Computed values

r²SCAN predicts that BaPtZn2 (Cmcm) has a volume of 23.4 A^3/atom.
r²SCAN predicts that trigonal Mg2B (P-3m1, trigonal) has a volume of 15.9 A^3/atom.
HSE06 predicts that monoclinic Ba2Cu2S3 (C2/m, monoclinic) has a volume of 26.2 A^3/atom.
r2SCANh predicts that orthorhombic Tb4O4S3 (Amm2, orthorhombic) has a volume of 17.0 A^3/atom.
r²SCAN predicts that La2ZnFeO6 (C2/m) has a volume of 12.0 A^3/atom.
r2SCAN+rVV10 gives orthorhombic Zn2TaN3 (Cmc21, orthorhombic) a volume of 12.5 A^3/atom.
r²SCAN predicts that Ti2VO5 (Cmcm) has a volume of 11.4 A^3/atom.
r²SCAN gives monoclinic ZrTiC (C2/m, monoclinic) a volume of 15.2 A^3/atom.
r²SCAN gives beta-La2WO6 (P212121, orthorhombic) a volume of 13.9 A^3/atom. Measurements on La2WO6 (Pmn21) find a volume of 15.04 Å³/atom (298 K, diffraction).
r²SCAN gives thorutite (ThTi2O6) a volume of 12.9 A^3/atom. Experimentally, it has a volume of 12.84 Å³/atom (diffraction).
HSE06+D3 predicts that ZnInAsS (R3m) has a volume of 23.5 A^3/atom.
r²SCAN predicts that cubic SrPtO3 (Pm-3m, cubic) has a volume of 12.7 A^3/atom.
r²SCAN gives monoclinic Hf2Zr2N3 (C2/m, monoclinic) a volume of 13.5 A^3/atom.
r²SCAN gives Na3Cu2GaO6 (C2/m) a volume of 10.8 A^3/atom.
r2SCAN+rVV10 gives rhombohedral Ba2BiNbO6 (R-3, rhombohedral) a volume of 15.6 A^3/atom.
r²SCAN predicts that orthorhombic Gd7Ni2Te2 (Imm2, orthorhombic) has a volume of 27.4 A^3/atom.
r2SCAN+rVV10 gives orthorhombic Cu2HgSiTe2Se2 (Fmm2, orthorhombic) a volume of 24.9 A^3/atom.
r²SCAN predicts that rhombohedral ZnPtO3 (R-3, rhombohedral) has a volume of 10.9 A^3/atom.
r²SCAN predicts that La2Zr2O5Se2 (I4/mmm) has a volume of 18.8 A^3/atom.
r²SCAN predicts that orthorhombic Mn5Ir (Cmmm, orthorhombic) has a volume of 14.1 A^3/atom.
r2SCAN+rVV10 predicts that Cd2SiS4 (I-4) has a volume of 22.6 A^3/atom.
r²SCAN gives cubic Nb4Co2N (Fd-3m, cubic) a volume of 13.9 A^3/atom.
r²SCAN predicts that orthorhombic LaAgO3 (Pnma, orthorhombic) has a volume of 14.2 A^3/atom.
r²SCAN predicts that ε-Au3In has a volume of 18.4 A^3/atom. When it is measured, the volume is 17.98 Å³/atom (diffraction).